{"compound": "NiIn3", "space_group": "P4/mmm", "method": "MACE-MPA-0 (machine-learned potential)", "formation energy [eV/atom]": 0.0}
{"compound": "BaGeF6 (barium hexafluorogermanate)", "space_group": "R-3m", "method": "HSE06", "computed band gap [eV]": 7.9}
{"compound": "spinel CdRh2O4", "method": "PBE", "remark": "without LO-TO splitting", "highest zone-center phonon frequency [cm-1]": 584}
{"compound": "Ru2Ni", "space_group": "P63/mmc", "method": "r²SCAN", "remark": "doubtful: it includes the strain energy of another functional's geometry", "formation energy [eV/atom]": 0.1}
{"compound": "ordered Hf0.25Zr0.5Ti0.25O2", "space_group": "P-4m2", "method": "PBE", "remark": "doubtful", "hole mass (harmonic mean over directions) [m_e]": 1.587}
{"compound": "PbTiO4", "space_group": "Cmmm", "method": "GLLB-SC", "hole mass (harmonic mean over directions) [m_e]": 1.793}
{"compound": "Hf3Ta3BC5", "space_group": "Cm", "system": "+0.8% biaxial strain in the (001) plane", "method": "PBEsol", "density of states within about 0.4 eV of the Fermi level [states/eV per atom]": 0.270, "energy relative to the unstrained cell [meV/atom]": 2.780, "mean in-plane stress, positive in tension [GPa]": 4.612}
{"compound": "Hf3V3Al6C10", "space_group": "P-3m1", "system": "-2.25% biaxial strain in the (0001) plane", "method": "MACE-MPA-0 (machine-learned potential)", "volume [Å³/atom]": 11}
{"compound": "Ge (germanium)", "method": "LDA", "computed smallest direct gap [eV]": 0.307}
{"compound": "GeSSe", "space_group": "P3m1", "system": "-0.8% biaxial strain in the (0001) plane", "method": "PBE+D3(BJ)", "energy relative to the unstrained cell [meV/atom]": 1.281, "mean in-plane stress, positive in tension [GPa]": -1.206}
{"compound": "α-germanium selenide", "method": "GW (G₀W₀@PBE)", "computed band gap [eV]": 1.2, "measured": "band gap = 1.08 eV (indirect)"}
{"compound": "Cd2SeSO8", "space_group": "Pm", "method": "PBE", "shortest distance from O to its first shell of neighbours [Å]": 1.473, "longest distance from O to its first shell of neighbours [Å]": 1.691}
{"compound": "ordered Mg0.5Zn0.5O", "space_group": "R-3m", "system": "+4.5% uniaxial strain along [0001], other dimensions held", "method": "PBE0@PBE", "computed smallest direct gap [eV]": 4.739, "measured": "Mg0.5Zn0.5O (alloy, P63mc): band gap = 4.5 eV (film)"}
{"compound": "LiCoHfO4", "space_group": "Imma", "method": "PBE+U", "volume [Å³/atom]": 11}
{"compound": "Mn3ZnF8", "space_group": "P-42m", "system": "-1.2% uniaxial strain along [001]", "method": "SevenNet-0 (machine-learned potential)", "volume [Å³/atom]": 12}
{"compound": "WSSe", "space_group": "P-3m1", "method": "HSE06", "computed band gap [eV]": 1.2, "measured": "WSSe (P3m1): optical gap = 1.84 eV (film, 1 layer, photoluminescence band centre)"}